First-principles data

Calculations on monoclinic LaP₃O₉ (lanthanum metaphosphate) (C2/c) with r2SCAN meta-GGA yield an electronic dielectric constant of 2.65, a lowest optical phonon frequency at Γ of 5 cm^-1 and a highest zone-centre vibrational frequency including the LO shift of 1349 cm^-1.
With r2SCAN meta-GGA, we obtain for cubic As1 Ni1 P1 (P2₁3) a magnetic moment of 0.0 Bohr magnetons per atom.
With DD-r2SCANH, we obtain for orthorhombic Al1 C1 F4 Mg1 N2 Na1 (Pnma) an Eg^dir − Eg (DD-r2SCANH) of 0.00 eV.
Calculations on monoclinic Ba3 Ge1 S4 (Cm) with r2SCAN meta-GGA yield an atomic volume of 31 Å³/atom.
With DFT (PBEsol), we obtain for orthorhombic Be2 Rh1 (Cmcm) an atomic volume of 10 Å³/atom.
With r2SCAN+rVV10, we obtain for orthorhombic Hg1 K2 Se2 (Pbam) an atomic volume of 32 Å³/atom.
With r2SCAN+rVV10, we obtain for monoclinic Hg1 Pt1 S2 (P2₁/c) an atomic volume of 21 Å³/atom.
With HSE06 hybrid DFT, we obtain for hexagonal K₂ReH₉ (potassium nonahydridorhenate) (P6̄2m) a computed direct band gap of 6.52 eV.
With r2SCAN meta-GGA, we obtain for tetragonal Br2 Cl1 K1 (P4/nmm) a computed direct band gap of 1.83 eV.
Calculations on Zr2HCl2 (C2/m) with r2SCAN, from the Fermi surface yield a mean plasma energy ħω_p of 3.08 eV.
With r2SCAN meta-GGA, we obtain for MgMoO4 (Cmcm) a total (electronic + ionic) dielectric constant of 7. Experimentally, MgMoO4 (C2/m) has a static permittivity of 7.07 (ceramic, at microwave frequency).
Calculations on hexagonal Au1 K2 Sb1 (P6₃/mmc) with HSE06 with spin-orbit coupling yield a HSE06 band gap including spin–orbit coupling of 0.14 eV and a HSE06 topologically non-trivial gap of 0.14 eV.
Calculations on hexagonal Cs1 Lu1 S2 (P6₃/mmc) with HSE06 hybrid DFT yield an E_form of -2.0 eV/atom.
Calculations on rhombohedral GeSe (germanium selenide) (R3̄m) with r2SCAN+rVV10 yield an atomic volume of 24 Å³/atom. Experiment gives GeSe (Pnma) a volume of 22.91 Å³/atom (diffraction).
With r2SCAN meta-GGA, we obtain for delafossite YCuO₂ (R3̄m) a magnetic moment of 0.0 Bohr magnetons per atom.
With r2SCAN meta-GGA, we obtain for orthorhombic Ca1 O6 Sr1 Ti2 (Pmc2₁) a computed direct band gap of 2.78 eV.
Calculations on orthorhombic F7 H2 N1 (Cmm2) with HSE06 hybrid DFT yield a computed direct band gap of 6.43 eV.
Calculations on Ba4AlSi3 (Cm) with r2SCAN meta-GGA yield a maximum magnetic moment on an individual atom of 0.04 μB, a μ_0M_s of 0.01 T and a Fermi-level spin polarization magnitude of 2 %.
Calculations on orthorhombic Ca1 Pd1 Sb1 (Pnma) (anion: Sb) with r2SCAN meta-GGA yield a ΔE_hydrolysis (to SbH₃) of -0.65 eV per H₂O.
With r2SCAN meta-GGA, we obtain for Sc2Mg2HgCd3 (R3m) a r2SCAN square-wire resistivity ρ (w = 8 nm, T = 300 K) of 31.3 μΩ·cm.
With r2SCAN+rVV10, we obtain for Rb3In8 (I4/mmm) a max. eigenvalue of the ωp tensor of 4.54 eV and a ħω_p,max − ħω_p,min of 2.66 eV.
Calculations on cubic lithium sulfide with HSE06 hybrid DFT yield an atomic volume of 15 Å³/atom. In the lab, it shows a volume of 15.62 Å³/atom (diffraction).
With r2SCAN meta-GGA, we obtain for orthorhombic Au3 Bi2 Ge1 Li3 (Imm2) a width of the transparency window above the lowest plasmon of 0.00 eV, a spectral width of the hyperbolic region of 0.00 eV, a C* (CIE L*C*h) of 39, a L* of 83, a redness (a*) of -4 and a colour coordinate b* of 38.
With r2SCAN+rVV10, we obtain for SrZn2P2 (P-3m1) a lightest principal electron mass of 0.25 m₀, an electron effective mass in the heaviest direction of 1.51 m₀, a DOS effective mass of electrons mde of 1.25 m₀, a CB to CB+1 separation ΔE at the CBM k-point of 2.23 eV, a minimum CB to CB+1 separation ΔE_min around the CBM of 1.68 eV and an absolute CBM offset between spin channels of 0.00 eV.